compound	space group	case	theory	remark	result	measured
tetragonal Co2GeRu2Si	P4mm, #99	in the unit cell of Co2Ni2GeSi	HISS	-	average DOS within approximately ±0.2 eV of the Fermi level 0.662 states/eV per atom	-
tetragonal Cl2CuO2Sr2	I4/mmm, #139	+3% strain applied along the [110] axis	LDA	-	average DOS within approximately ±0.2 eV of the Fermi level 0.137 states/eV per atom; strain energy 7.713 meV per atom; uniaxial tensile stress (negative in compression) 4.964 GPa	-
orthorhombic Zr-Pd-Cu compound Zr3Pd2Cu	Cmmm, #65	in the unit cell of Zr3Co2Cu	vdW-DF3-opt2	-	average DOS within approximately ±0.2 eV of the Fermi level 1.079 states/eV per atom	-
tetragonal Hf-Ta-Mo compound HfTa3Mo4	P4/mmm, #123	-	SG4	-	average DOS within approximately ±0.2 eV of the Fermi level 0.927 states/eV per atom	-
rhombohedral Hf-V-Rh compound Hf2V3Rh	R-3m, #166	+1% biaxial strain in (0001), no Poisson relaxation	r²SCAN	-	average DOS within approximately ±0.2 eV of the Fermi level 0.533 states/eV per atom; strain energy 3.818 meV per atom; average in-plane stress (tensile positive) 3.711 GPa	-
La2Ru2CPb2	C2/m	at 2 GPa	PBEsol	-	average DOS within approximately ±0.2 eV of the Fermi level 0.575 states/eV per atom	-
orthorhombic Ta-Nb-Pd compound TaNbPd4	Cmmm, #65	+2% biaxial strain in (001), no Poisson relaxation	BEEF-vdW	-	average DOS within approximately ±0.2 eV of the Fermi level 0.722 states/eV per atom	-
tetragonal U-Rh-Ga compound URhGa5	P4/mmm, #123	+0.8% strain applied along the [100] axis	optB86b-vdW	-	average DOS within approximately ±0.2 eV of the Fermi level 0.628 states/eV per atom	-
Ge2Cd2STe3	P4/mmm	-	vdW-DF2	-	average DOS within approximately ±0.2 eV of the Fermi level 0.301 states/eV per atom	-
L12 TiCo3	Pm-3m	+2.4% uniaxial strain along [111]	PBEsol+SOC	-	average DOS within approximately ±0.2 eV of the Fermi level 1.273 states/eV per atom; maximum site-projected spin moment 1.022 μ_B; largest absolute orbital contribution to an atom's magnetic moment 0.052 μ_B	-
V5Te4	I4/m	+2.25% shear strain between [001] and [110]	optB88-vdW	-	average DOS within approximately ±0.2 eV of the Fermi level 0.660 states/eV per atom; spin polarisation of the electronic states near the Fermi level -10.22 %; maximum site-projected spin moment 0.163 μ_B	-
tetragonal Sc-Li-Ag compound Sc4LiAg3	P4/mmm, #123	-	rev-vdW-DF2	-	average DOS within approximately ±0.2 eV of the Fermi level 0.934 states/eV per atom	-
monoclinic Mn-Fe-Pt compound Mn2Fe2Pt3	Cm, #8	in the unit cell of Mn2Fe2Co3	PBEsol	doubtful: a control may not isolate what it is meant to, or may not be quite as described	average DOS within approximately ±0.2 eV of the Fermi level 1.018 states/eV per atom; spin polarisation of the electronic states near the Fermi level 2.85 %; maximum site-projected spin moment 0.833 μ_B	-
hexagonal V4ZnAlC2 (vanadium zinc aluminum carbide)	P-6m2, #187	+1% strain applied along the [1-100] axis	LDA	-	average DOS within approximately ±0.2 eV of the Fermi level 0.579 states/eV per atom	-
HgTi2C	R-3m	-	AM05	-	average DOS within approximately ±0.2 eV of the Fermi level 0.460 states/eV per atom; average Fermi velocity 3.600 10⁵ m/s	-
trigonal AsBIn3P3	P3m1, #156	-	r²SCAN	-	average DOS within approximately ±0.2 eV of the Fermi level 0.040 states/eV per atom	-
tetragonal Pt-Zn compound PtZn8	I4/mmm, #139	-	HSE06	-	average DOS within approximately ±0.2 eV of the Fermi level 0.217 states/eV per atom	-
tetragonal Pt-Li-Ag compound Pt5LiAg2	I4/mmm, #139	(001) biaxial strain, ε = +3%	vdW-DF3-opt2	-	average DOS within approximately ±0.2 eV of the Fermi level 0.659 states/eV per atom	-
Sc5RhAg4	P4/mmm	on the lattice of Sc5RhZn4	TM	-	average DOS within approximately ±0.2 eV of the Fermi level 0.793 states/eV per atom	-
orthorhombic Mn-Cu-Al compound Mn3CuAl4	Pmmm, #47	(001) biaxial strain, ε = +2.4%	MS-B86bl	-	average DOS within approximately ±0.2 eV of the Fermi level 0.571 states/eV per atom; spin polarisation of the electronic states near the Fermi level -49.16 %; maximum site-projected spin moment 2.775 μ_B	-
cubic Rh-Ni compound RhNi7	Fm-3m, #225	-2.4% biaxial strain in (001), no Poisson relaxation	HSE06	-	average DOS within approximately ±0.2 eV of the Fermi level 0.359 states/eV per atom; spin polarisation of the electronic states near the Fermi level -24.19 %; maximum site-projected spin moment 1.169 μ_B	-
orthorhombic Ti-Mo-In compound Ti3MoIn2	Cmmm, #65	-	r2SCAN+SOC	-	average DOS within approximately ±0.2 eV of the Fermi level 0.381 states/eV per atom	-
monoclinic Sn2CdHgTe4 (tin cadmium mercury telluride)	P2/m, #10	-	N12	-	average DOS within approximately ±0.2 eV of the Fermi level 0.268 states/eV per atom	-
rhombohedral CdMn3Se2Te2	R3m, #160	pressure: 2 GPa	LDA	not the ground state	average DOS within approximately ±0.2 eV of the Fermi level 0.397 states/eV per atom; spin polarisation of the electronic states near the Fermi level -63.70 %; maximum site-projected spin moment 4.708 μ_B	-
tetragonal Sr2ZrPt3Sb4 (strontium zirconium platinum antimonide)	P-4m2, #115	(001) biaxial strain, ε = +1.2%	LDA+SOC	-	average DOS within approximately ±0.2 eV of the Fermi level 0.433 states/eV per atom; strain energy 1.880 meV per atom; average in-plane stress (tensile positive) 1.145 GPa	-
hexagonal YbPd3B2 (ytterbium palladium boride)	P6/mmm, #191	-	PBEsol	doubtful: two programs disagree under PBEsol	average DOS within approximately ±0.2 eV of the Fermi level 0.336 states/eV per atom	-
tetragonal Ca2FeMoO6 (calcium iron molybdenum oxide)	I4/m, #87	in the unit cell of Sr2FeMoO6	mBEEF	-	average DOS within approximately ±0.2 eV of the Fermi level 0.205 states/eV per atom; spin polarisation of the electronic states near the Fermi level -100 %; maximum site-projected spin moment 3.935 μ_B	unstrained Ca2FeMoO6 (P21/c): ordered moment = 4 μB (for Fe, neutron diffraction)
trigonal Cd-Sn compound Cd7Sn2	P-31m, #162	-	PBEsol	-	average DOS within approximately ±0.2 eV of the Fermi level 0.324 states/eV per atom	-
trigonal CTe2	P-3m1, #164	-	rev-vdW-DF2	-	average DOS within approximately ±0.2 eV of the Fermi level 0.617 states/eV per atom; average Fermi velocity 6.806 10⁵ m/s	-
fluorite-type H2Np	-	-	HSE06	not the ground state; doubtful: the cell's symmetry or starting geometry may have kept it from a lower structure	average DOS within approximately ±0.2 eV of the Fermi level 0.407 states/eV per atom; spin polarisation of the electronic states near the Fermi level 53.94 %	-
TiCo4Pt	F-43m	-	PBEsol	-	average DOS within approximately ±0.2 eV of the Fermi level 1.497 states/eV per atom; spin polarisation of the electronic states near the Fermi level -70.88 %; Voigt–Reuss–Hill shear modulus 89.13 GPa; Young's modulus (Voigt–Reuss–Hill average) 236.7 GPa; C11 339.3 GPa; C12 173.6 GPa	-
tetragonal NiCo2Ge2 (nickel cobalt germanide)	P4/mbm, #127	-	PBEsol	-	average DOS within approximately ±0.2 eV of the Fermi level 0.692 states/eV per atom	-